{"compound": "SrMgO2", "space_group": "R-3m, rhombohedral", "system": "under 4 GPa pressure", "method": "r2SCAN", "volume per atom [Å3/atom]": 13}
{"compound": "zincblende AlP", "method": "PBEsol", "volume per atom [Å3/atom]": 20}
{"compound": "AgCoO2", "space_group": "P6_3/mmc, hexagonal", "method": "PBE", "volume per atom [Å3/atom]": 11}
{"compound": "CaPb2", "space_group": "P63/mmc", "system": "-1% biaxial strain in the (0001) plane", "method": "r²SCAN+SOC", "volume per atom [Å3/atom]": 32}
{"compound": "MnGa4", "space_group": "Im-3m, cubic", "system": "(001) biaxial strain, ε = -1.2%", "method": "PBEsol", "volume per atom [Å3/atom]": 17}
{"compound": "AlScO3", "space_group": "P3m1", "observed": "AlScO3 (Pnma): volume = 9.30 Å³/atom (283 K, diffraction)", "method": "PBE+D3(BJ)", "volume per atom [Å3/atom]": 11}
{"compound": "BaAg5", "space_group": "P6/mmm", "system": "+0.8% biaxial strain in the (0001) plane", "observed": "unstrained BaAg5 (P6/mmm): volume = 21.94 Å³/atom (diffraction)", "method": "PET-OMat-S (machine-learned potential)", "volume per atom [Å3/atom]": 24}
{"compound": "simple cubic Sb", "system": "under 1 GPa pressure", "observed": "Sb (Pm-3m) at ambient pressure: volume = 31.55 Å³/atom (diffraction)", "method": "PET-MAD-S 1.6 (machine-learned potential)", "volume per atom [Å3/atom]": 29}
{"compound": "BaCaSi4", "space_group": "P2/m", "system": "+2% uniaxial strain along [010]", "method": "PET-OMAD-S (machine-learned potential)", "volume per atom [Å3/atom]": 23}
{"compound": "ordered Cu2Cd0.5Zn0.5SnS4", "space_group": "P-42m, tetragonal", "method": "PBEsol", "volume per atom [Å3/atom]": 20}
{"compound": "ordered W0.5Mo0.5O3", "space_group": "Amm2, orthorhombic", "system": "(001) biaxial strain, ε = -2%", "method": "PBEsol", "volume per atom [Å3/atom]": 14}
{"compound": "CsKAgGaCl6", "space_group": "P4_2/mmc, tetragonal", "method": "PBEsol", "volume per atom [Å3/atom]": 26}
{"compound": "B2 TiPd", "observed": "volume = 16.08 Å³/atom (diffraction)", "method": "r2SCAN", "volume per atom [Å3/atom]": 16}
{"compound": "LiInSe2", "space_group": "P3m1, trigonal", "method": "PBE+D3(BJ)", "volume per atom [Å3/atom]": 25}
{"compound": "Ba3HfSn2O9", "space_group": "P4/mmm", "system": "+0.5% uniaxial strain along [110]", "method": "PET-MAD-S 1.6 (machine-learned potential)", "volume per atom [Å3/atom]": 14}
{"compound": "NbMo3S7Se", "space_group": "P3m1", "system": "at 4 GPa", "method": "GFN1-xTB (tight binding)", "volume per atom [Å3/atom]": 16}